At the r2SCAN+D3(BJ) level, MoAs₂ (molybdenum diarsenide) in C2/m, #12 (+3% uniaxial strain parallel to [001]) shows a V/N of 16.9 A^3/atom. As measured, unstrained MoAs2 (C2) has a volume of 16.77 Å³/atom (diffraction).